Task: estimate the GGA-PBEsol result for Li at the Bi position in Ba$_2$BiTaO$_6$ (R-3, no. 148) (substitution level 1/4) (remark: doubtful: the moment doesn't fit the electron count, so bands are partly filled on this k-mesh).
Answer: theoretical widest gap near the Fermi level 2.320 eV and theoretical gap between filled and empty levels 0.000 eV
In the lab, Ba2BiTaO6 (R-3) shows a band gap of 3.2 eV (film, 40 nm, optical absorption).

Task: estimate the r²SCAN result for the (11-20) face of Ti$_2$PtCuAl$_2$ (P-6m2, no. 187) (6.5 Å thin film).
Answer: surface energy 1.94 J/m2

Q: What does GGA-PBEsol give for the (10-10) surface of Li4BaBi2 (R-3m) (5.6 Å film) (remark: doubtful: the cells may differ in a second way, such as a distortion that only some of them made, so their differences needn't come from the stated change)?
A: The surface energy is 0.59 J/m2.

Q: What does r²SCAN give for a two-dimensional (2D) nanosheet of TiMo$_4$S$_8$Se$_2$?
A: The theoretical widest gap near the Fermi level is 1.078 eV and the theoretical gap between filled and empty levels is 0.211 eV.

Task: estimate the HISS result for a neutral Hg-on-In antisite (site 1 of 3) in In4HgSe3 (Pmn21) (32-atom cell).
Answer: density of states within about 0.4 eV of the Fermi level 0.217 states/eV per atom

Q: What does GGA-PBEsol give for a neutral Mo vacancy (next to 2 Mo and 6 V) in V$_3$Mo$_5$ (Im-3m, no. 229) (supercell size: 32 atoms)?
A: The density of states within about 0.4 eV of the Fermi level is 0.790 states/eV per atom.

Q: What does WC give for Lu at the Ca position in powellite (CaMoO$_4$) (25% Lu-doped)?
A: The theoretical widest gap near the Fermi level is 3.039 eV and the theoretical gap between filled and empty levels is 0.000 eV.
Experiment gives undoped CaMoO4 (I41/a) a band gap of 3.87 eV (powder, optical band gap).

Q: What does r²SCAN give for ScAgCuIn (F-43m, no. 216)?
A: The density of states within about 0.4 eV of the Fermi level is 0.364 states/eV per atom.

Q: What does LDA give for Cr at the vanadium position in BaV$_2$P$_2$ (I4/mmm, no. 139) (substitution level 1/10) (remark: doubtful: it includes the strain energy of another functional's geometry)?
A: The substitution energy is 0.51 eV.

Q: What does r2SCAN+rVV10 give for MnZn2WO6 (R3) (remark: not the ground state)?
A: The theoretical widest gap near the Fermi level is 1.300 eV and the theoretical gap between filled and empty levels is 1.300 eV.

Task: estimate the LDA result for As at the Te position (site 1 of 2) in ordered CdSe$_{0.6}$Te$_{0.4}$ (Cm, no. 8) (substitution level 1/6) (remark: doubtful: it includes the strain energy of another functional's geometry).
Answer: substitution energy 1.25 eV

Task: estimate the OFR2 result for a neutral Ag self-interstitial in Au$_3$Ag$_2$In$_3$ (C2/m, no. 12) (supercell size: 24 atoms).
Answer: density of states within about 0.4 eV of the Fermi level 0.292 states/eV per atom

Task: estimate the GGA-PBEsol result for the (100) face of PuIr$_2$Si$_2$ (P4/nmm, no. 129) (8.2 Å thin film) (remark: not the ground state).
Answer: work function 4.34 eV

Q: What does PBEsol+SOC give for a (0001) film of CoNi2 (about 12 Å thick ({111} on the underlying cubic axes), with Cu for the outermost Ni)?
A: The net moment is 0.74 μB/atom.

Task: estimate the GGA-PBEsol result for Mn$_2$Ge (P6$_3$/mmc, no. 194).
Answer: lattice constant a 4.110 Å, lattice constant c 4.976 Å, density 8.328 g/cm³, mean distance to the nearest neighbour 2.411 Å and shortest distance between two atoms 2.373 Å

Task: estimate the r²SCAN result for Ca$_2$Ga$_2$O$_5$ (Ima2, no. 46).
Answer: theoretical widest gap near the Fermi level 3.003 eV and theoretical gap between filled and empty levels 3.003 eV